First-principles data

Within rSCAN, Sc2SN (No. 123) (remark: doubtful) is found to have a density of states N(E) averaged over approximately EF ± 0.4 eV of 0.256 states/eV per atom.
NbTaN2 (No. 187) (1/1 SL) was studied in DFT-PBEsol, where its density of states N(E) averaged over approximately EF ± 0.4 eV equals 0.098 states/eV per atom, its VRH shear modulus G equals 242.2 GPa, its Hill Young's modulus EH equals 590.6 GPa, its elastic stiffness coefficient c11 equals 637.6 GPa, its elastic stiffness coefficient c12 equals 219.5 GPa and its elastic stiffness coefficient c13 equals 153.6 GPa.
Nb3Ta (No. 225) was studied in DFT-PBE, where its density of states N(E) averaged over approximately EF ± 0.4 eV equals 1.317 states/eV per atom.
Within MS2, AlB2-type magnesium diboride (No. 191) is found to have a density of states N(E) averaged over approximately EF ± 0.4 eV of 0.218 states/eV per atom.
Within DFT-PBEsol, hexagonal tantalum diboride is found to have a density of states N(E) averaged over approximately EF ± 0.4 eV of 0.319 states/eV per atom, a VRH shear modulus G of 211.8 GPa, a Hill Young's modulus EH of 520.5 GPa, an elastic stiffness coefficient c11 of 627.5 GPa, an elastic stiffness coefficient c12 of 148.3 GPa and an elastic stiffness coefficient c13 of 213.6 GPa. As measured, it has a shear modulus of 228 GPa (powder) and a Young's modulus of 550 GPa.
B1 columbium carbide was studied in DFT-r2SCAN, where its density of states N(E) averaged over approximately EF ± 0.4 eV equals 0.352 states/eV per atom, its unscreened plasma energy averaged over polarisation directions equals 7.656 eV and its ⟨ρλ⟩ (orientational average) equals 7.177 10⁻¹⁶ Ω m².
Within optB88-vdW, K (Im-3m) is found to have a density of states N(E) averaged over approximately EF ± 0.4 eV of 0.766 states/eV per atom.
δ-niobium dihydride was studied in DFT-PBE, where its density of states N(E) averaged over approximately EF ± 0.4 eV equals 0.356 states/eV per atom, its VRH shear modulus G equals 79.95 GPa, its Hill Young's modulus EH equals 208.8 GPa, its elastic stiffness coefficient c11 equals 272.0 GPa, its elastic stiffness coefficient c12 equals 132.9 GPa and its elastic stiffness coefficient c44 equals 87.72 GPa.
Within WC, TlMg2Y3 (No. 164) is found to have a density of states N(E) averaged over approximately EF ± 0.4 eV of 0.873 states/eV per atom and a ΔE_mix vs. Pm-3m YTl and Pm-3m YMg of -32.51 meV/atom.
Within DFT-PBE, α-wolfram is found to have a density of states N(E) averaged over approximately EF ± 0.4 eV of 0.460 states/eV per atom.
Within DFT-PBE, B1 lanthanum monophosphide is found to have a density of states N(E) averaged over approximately EF ± 0.4 eV of 0.139 states/eV per atom.
Cu3Ir (Pm-3m) was studied in DFT-r2SCAN, where its density of states N(E) averaged over approximately EF ± 0.4 eV equals 0.657 states/eV per atom.
Within DFT-PBEsol, SnGaNb6 (No. 200) is found to have a density of states N(E) averaged over approximately EF ± 0.4 eV of 1.187 states/eV per atom and a maximum zone-centre phonon frequency ω_max of the modelled cell of 212.7 cm^-1.
rocksalt zirconium(IV) carbide was studied in DFT-PBE, where its density of states N(E) averaged over approximately EF ± 0.4 eV equals 0.161 states/eV per atom.
PbBiAu4 (No. 216) was studied in DFT-PBE, where its density of states N(E) averaged over approximately EF ± 0.4 eV equals 0.326 states/eV per atom.
Within DFT-r2SCAN, TaZrC2 (No. 123) (1/1 SL) is found to have a density of states N(E) averaged over approximately EF ± 0.4 eV of 0.262 states/eV per atom, an unscreened plasma energy averaged over polarisation directions of 6.486 eV, an intraband plasma energy for polarisation parallel to the basal plane of 6.345 eV, an intraband plasma frequency ωp (E ∥ c) of 6.761 eV, a ⟨ρλ⟩ (orientational average) of 10.02 10⁻¹⁶ Ω m² and an in-plane ρ0 × λ (⊥ c) of 10.46 10⁻¹⁶ Ω m².